First-principles data

tetragonal copper(I) tetrabromoaluminate in #112
functional: DFT-r2SCAN
E_f: -0.99 eV per atom

γ-Zn3(PO4)2 in P21/c
functional: DFT-HSE06
calculated minimum direct band gap: 5.78 eV

Mg₂(F₂-bdc)(bdc)(dabco)
functional: our DFT code (rVV10)
energy released on binding NF₃: 25.0 kJ mol⁻¹
density ρ: 0.726 g cm⁻³
largest included sphere D_i: 9.20 angstrom
diameter of the largest free sphere (D_f): 7.4 angstrom

orthorhombic MgBaH₄ in #63
functional: rev-vdW-DF2
density ρ: 3.44 g cm⁻³
formation energy with respect to competing phases: 6 meV atom⁻¹

orthorhombic barium imide in #63, (001) surface plane
functional: r2SCAN+rVV10
surface energy σ: 0.36 J m-2

trigonal AlGaS₃ in #164, (0001) surface plane
functional: band alignment in G0W0 (on r2SCAN's bands)
E_vac − E_VBM at the G0W0 level: 8.60 eV
G0W0 electron affinity: 5.24 eV

orthorhombic CuKCs₃Cl₅ in #44
functional: rev-vdW-DF2
calculated energy gap: 2.42 eV

LaNiAsO in P4/nmm, (101) surface, no spin
functional: DFT-PBE
work function Φ: 3.93 eV

orthorhombic chromium(III) oxychloride in #59
functional: r2SCAN+U+rVV10
exfoliation energy: 15.0 meV/Å^2
exfoliation energy E_exf (dispersion term omitted): 2.3 meV/Å^2

orthorhombic Cs₂SbF₅ in #63
functional: DFT-r2SCAN
magnetic moment per atom: 0.00 μ_B/atom

monoclinic Ni₄Pr₂LaBa in #11, (001) surface plane, nonmagnetic calculation
functional: DFT-r2SCAN
surface energy σ: 0.28 J m-2

Co2Ni3Zn4 in P2/m, (001) surface
functional: learned potential, on a structure that it relaxed and DFT didn't
hydrogen adsorption energy predicted by a machine-learning interatomic potential on a structure optimised by the potential rather than by DFT: -0.58 eV
E_ads of CH₃ (MLIP energy and geometry, no DFT relaxation): 0.63 eV
MLIP-predicted ΔE_H* − ΔE_CH₃* on a structure relaxed with the MLIP only: -1.21 eV

orthorhombic NaVO₄H₂ in #43, gap: HSE06, wavelength: 589, thickness: 500
functional: r2SCAN with independent particles and HSE06's gap
spread in the absorption edge across light polarizations: 0.35 eV
optical absorption coefficient α at 589 nm: 0.00 per μm
maximum theoretical power conversion efficiency (PCE) of a solar absorber layer 500 nm thick: 0.0 %
electronic contribution to the relative permittivity at the independent-particle level: 3.17
Abbe number V_d: 31.0

Si(001) + 1 Ga + 3 H (structure 35246a)
functional: our DFT code (PBEsol)
net change in energy since the start: 0.00 eV

orthorhombic GaRhLa₂ in #38, (001) surface plane
functional: RPBE
remark: on the second side of (001), nearest to Ga and La
E_a(N₂(g) dissociative adsorption, RPBE): 0.03 eV
dissociation barrier of adsorbed N₂ (RPBE): 0.85 eV
DFT-RPBE transition state energy for dissociative chemisorption of N₂: 0.03 eV

Mg2(difluoroterephthalate)(difluoroterephthalate)(tetrazine) at +1% strain
functional: our DFT code (PBE-D3)
energy released on binding NF₃: 14.5 kJ mol⁻¹
density ρ: 0.744 g cm⁻³
largest included sphere D_i: 9.05 angstrom
diameter of the largest free sphere (D_f): 7.4 angstrom

tetragonal TiThSb in #139
functional: r2SCAN+rVV10
magnetic moment per atom: 0.00 μ_B/atom

hexagonal Sn₃AlNb₅ in #193
functional: DFT-r2SCAN
E_f: -0.23 eV per atom

cubic Rh₂CaSb in #225
functional: DFT-r2SCAN
V/N: 17.6 Å³ per atom

PbZr3Si4O16 in P-4m2, (100) surface
functional: HSE06, with the vacuum from r2SCAN+rVV10
ionisation potential at the HSE06 level: 8.97 eV
HSE06 electron affinity: 5.54 eV

orthorhombic ordered Rb₀.₅K₀.₅AlSi in #51, (001) surface plane
functional: DFT-r2SCAN
work function Φ: 1.37 eV

monoclinic CuLaS₂ in #14, (011) surface plane
functional: r2SCAN+rVV10
surface energy σ: 0.73 J m-2

Pt/Ru(0001) at 300 °C and 100 Pa
functional: our DFT code (PBE)
remark: counted from water less hydrogen
energy of adsorbed oxygen: 1.87 eV

Pd/Ir/Ru(0001) (ε = −1.5%, T = 25 °C, p = 10 Pa)
functional: our DFT code (PBE)
lowest second-layer exchange energy: 1.00 eV
barrier for the reaction of OH with atomic hydrogen: 0.65 eV
log10 t_clean (t_clean in seconds): -0.75

rhombohedral silver bismuth telluride in #166
functional: r2SCAN+rVV10
V/N: 29.0 Å³ per atom
observed: AgBiTe2 (P-3m1): volume = 29.89 Å³/atom (diffraction)

Ge_(1−x)Si_x (x = 50%) doped with 10^19.6 cm⁻³ Ga and grown at 900 °C
functional: our DFT code (r2SCAN)
log10 p (cm^-3): 19.60
supersaturation Δμ: -0.519 eV

TiN on a 1.8 nm/0.5 nm HfO₂/SiO₂ gate dielectric (3 O-plane N, 4 contact-plane W)
functional: PBEsol interface lineup with HSE06 oxide band edges
effective work function: 4.41 eV

A15 Nb₃Sb
functional: DFT-r2SCAN
V/N: 18.4 Å³ per atom
observed: volume = 18.19 Å³/atom (diffraction)

Rb₂NaScF₆ host containing Cr³⁺ dopant ions and held at 2 GPa
functional: VASP and PySCF (embedded CASSCF)
energy of the ²E state: 2.443 eV
⁴T_2 vertical excitation energy: 1.784 eV
Stokes shift energy of the ⁴T_2 level: 0.320 eV
emission transition energy: 1.464 eV

tetragonal BaBr₂·2H₂O in #107
functional: DFT-r2SCAN
calculated minimum direct band gap: 5.18 eV

rhombohedral Er₈Li₂H₈S₉ in #160
functional: DFT-HSE06
remark: 4f levels left out
calculated energy gap: 2.42 eV

hexagonal Pt₃AcGe₂ in #191
functional: DFT-PBE
density ρ: 13.45 g cm⁻³
formation energy with respect to competing phases: 143 meV atom⁻¹
cohesive energy (E_coh): 5.32 eV per atom
electronic density of states at the Fermi level N(E_F): 0.68 per eV per atom